At the HISS level, tetragonal carbon dioxide in No. 136 shows an electron effective mass of 0.71 m_e.
According to TASK, NaVBr6 in F-43m (remark: doubtful) has an electron effective mass of 1.78 m_e.
At the DFT (r2SCAN) level, rhombohedral lutetium scandium oxide in No. 160 (constrained to the GaScO3 lattice) shows an electron effective mass of 0.77 m_e.
At the mBEEF level, tetragonal BaYSe2F in No. 123 shows an electron effective mass of 0.38 m_e.
According to DFT (r2SCAN), thiourea (thiocarbamide) in No. 62 ([001] axis strained uniaxially by +1.2%) has an electron effective mass of 1.39 m_e.
According to DFT (r2SCAN), trigonal CaPAsO6 in No. 149 has an electron effective mass of 0.59 m_e.
At the DFT (PBEsol) level, trigonal ordered Hg0.5Mg0.5S0.25Se0.75 in No. 156 (remark: doubtful: the gap is so narrow that the bands may be inverted) shows an electron effective mass of 0.05 m_e.
At the TPSS level, tetragonal K2CaI4 in No. 139 shows an electron effective mass of 0.66 m_e.
At the DFT (PBEsol) level, rhombohedral MgIn2SiO6 in No. 148 shows an electron effective mass of 0.29 m_e.
At the DFT (PBEsol) level, trigonal ordered Ba1.5Sr0.5GeO3 in No. 164 (ε_biax = -2% in the (10-10) plane) (remark: doubtful) shows an electron effective mass of 0.73 m_e.
According to DFT (PBEsol), monoclinic ordered ScTa0.5Nb0.5O4 in No. 3 has an electron effective mass of 1.96 m_e.
According to r2SCAN+D3(BJ)-ATM, orthorhombic Ga6AlAsSb6 in No. 44 has an electron effective mass of 0.04 m_e.
According to rVV10, C4H8N2O2Se in P-1 (remark: doubtful) has an electron effective mass of 3.47 m_e.
At the rev-vdW-DF2 level, monoclinic ordered PbSn3Se3.5S0.5 in No. 8 shows an electron effective mass of 0.20 m_e.
At the DFT (r2SCAN) level, rhombohedral NaLaZr2O6 in No. 146 (-2.25% uniaxial deformation along [1-100], cell otherwise fixed) shows an electron effective mass of 1.30 m_e.
At the DFT (LDA) level, tetragonal dipotassium monoxide in No. 136 shows an electron effective mass of 0.36 m_e.
According to SCAN, cubic Ca2CdSeO6 in No. 225 has an electron effective mass of 0.26 m_e.
At the r2SCAN+D3(BJ) level, C4H10N2O2 in Pnma (+0.8% biaxial strain in the (100) plane) shows an electron effective mass of 2.23 m_e.
At the DFT (PBEsol) level, monoclinic Rb2SrSn2S4 in No. 12 ((001)-plane biaxial strain: +2%, cell clamped out of plane) shows an electron effective mass of 0.41 m_e.
According to PBEsol+D3(BJ), C6H4S4 in P-1 (at 1 GPa) (remark: doubtful) has an electron effective mass of 2.76 m_e.
At the HSE06+D3 level, orthorhombic elemental chlorine in No. 64 ([100] axis strained uniaxially by +0.75%) shows an electron effective mass of 4.04 m_e.
At the DFT (PBEsol) level, tetragonal Cs2NiCl5 in No. 123 (remark: doubtful) shows an electron effective mass of 1.75 m_e.
At the r2SCAN+D3(BJ) level, Cd3SbBr3 in Pm shows an electron effective mass of 0.19 m_e.
At the hybrid DFT (HSE06) level, Mg6Te5Se in C2/m (remark: doubtful) shows an electron effective mass of 0.22 m_e.
According to DFT (r2SCAN), tetragonal Sr4Sn3O10 in No. 139 ((100)-plane biaxial strain: +2.4%, cell clamped out of plane) has an electron effective mass of 0.30 m_e.
According to r2SCAN+D4, rhombohedral CBrN in No. 160 (remark: doubtful) has an electron effective mass of 1.26 m_e.
At the DFT (r2SCAN) level, trigonal ordered Ga0.625Al0.375Se0.875S0.125 in No. 156 (at 1 GPa) shows an electron effective mass of 0.60 m_e.
At the DFT (PBEsol) level, zinc-blende cadmium(II) selenide (+2.25% uniaxial deformation along [111], cell otherwise fixed) shows an electron effective mass of 0.05 m_e. Measurements on CdSe (F-43m) find an electron mass of 0.119 m_e (film, doped, 10.5 nm, 4.2 K, cyclotron resonance).
According to BEEF-vdW, monoclinic Ti3Ni3PtSb4 in No. 8 has an electron effective mass of 0.87 m_e.
At the DFT (PBEsol) level, hexagonal KIBr2 in No. 194 shows an electron effective mass of 0.69 m_e.
According to r2SCAN+D3(BJ), monoclinic C7H8N2O2 in No. 9 (remark: doubtful) has an electron effective mass of 2.69 m_e.
At the r2SCAN+rVV10 level, trigonal NaCuCdS2 in No. 156 (at 6 GPa) shows an electron effective mass of 0.21 m_e.